First-principles data

| Crystal | Space group | System | expt. | Method | Volume [Å³/atom] |
|---|---|---|---|---|---|
| TaGa | Cmmm | +1.5% uniaxial strain along [010] | - | GGA-PBE | 16.9 |
| Ga3SbN4 | P3m1 | - | - | GFN1-xTB (tight binding) | 13.6 |
| ZrHfSi2S8 | I-4m2 | - | - | GGA-PBEsol | 20.6 |
| PtCo3Fe4 | P4/mmm | +1% biaxial strain in the (100) plane | - | PET-OMat-S (machine-learned potential) | 12.2 |
| Pd2PtCoSi4 | Pm | -0.75% uniaxial strain along [001] | - | GGA-PBE | 14.2 |
| Hg9Co2K | P6/mmm | - | - | PET-OMat-S (machine-learned potential) | 25.1 |
| B2 AlIr | - | - | - | GGA-PBEsol | 13.4 |
| SnCuSm | P63mc | - | - | MACE-MPA-0 (machine-learned potential) | 22.9 |
| SnAl2CaO6 | R32 | at 10 GPa | - | CHGNet 0.3.0+D3(BJ) (machine-learned potential) | 9.6 |
| GaInPSb | P3m1 | - | - | GGA-PBEsol | 26.9 |
| marcasite-type ruthenium diantimonide | Pnnm | +1% biaxial strain in the (001) plane | unstrained RuSb2 (Pnnm): volume = 21.05 Å³/atom (diffraction) | r²SCAN | 21.8 |
| NiCo4Si10 | R-3m | - | - | r²SCAN | 12.6 |
| ZnMg2O3 | C2/m | -3% biaxial strain in the (001) plane | - | PET-MAD-S 1.6+D3(BJ) (machine-learned potential) | 8.9 |
| Ni2HfSrSb2 | R3m | -2% uniaxial strain along [1-100] | - | SevenNet-0 (machine-learned potential) | 22.9 |
| Ga2PSb | R3m | +0.5% biaxial strain in the (0001) plane | - | SevenNet-0 (machine-learned potential) | 25.0 |
| HgCd3Se4 | Cmmm | - | - | PET-OMat-S (machine-learned potential) | 24.4 |
| In2Ga2AsSb3 | Pm | -3% biaxial strain in the (100) plane | - | optB88-vdW | 30.0 |
| SnSiO4 | Cmmm | -0.5% biaxial strain in the (010) plane | - | GGA-PBEsol | 9.9 |
| In3As2Sb | P1 | +1.5% biaxial strain in the (010) plane | - | PET-OMat-S+D3(BJ) (machine-learned potential) | 31.2 |
| TaTe4 | P4/mcc | -1.2% biaxial strain in the (001) plane | unstrained TaTe4 (P4cc): volume = 28.89 Å³/atom (diffraction) | GGA-PBE | 30.4 |
| Bi2CoHf6 | P-62m | +3% biaxial strain in the (0001) plane | - | GGA-PBE | 22.2 |
| BaSrPb2O6 | P4/mmm | - | - | r²SCAN | 15.5 |
| InSc3Y3N7 | R3m | +1.5% biaxial strain in the (0001) plane | - | PET-OMat-S (machine-learned potential) | 13.4 |
| Ta2NbN3 | P-6 | - | - | GGA-PBEsol | 11.2 |
| Cs | Im-3m | - | volume = 111.66 Å³/atom (78 K, diffraction) | optB88-vdW | 79.7 |
| AlGaIn3Sb5 | Cm | +1.5% biaxial strain in the (100) plane | - | GGA-PBE | 34.5 |
| ScTlF4 | P4/mmm | - | - | GGA-PBE | 18.6 |
| wurtzite AlN | P63mc | - | volume = 10.43 Å³/atom (diffraction) | MACE-MPA-0 (machine-learned potential) | 10.7 |
| W3GeO8 | Pmmm | - | - | GGA-PBEsol | 10.8 |
| NbMn3AgO6 | R-3c | - | - | PBE+U | 12.9 |
| GeSiC2 | R3m | - | - | r2SCAN+rVV10 | 15.0 |
| HfRu2VO8 | P-4m2 | - | - | PET-OMat-S (machine-learned potential) | 12.6 |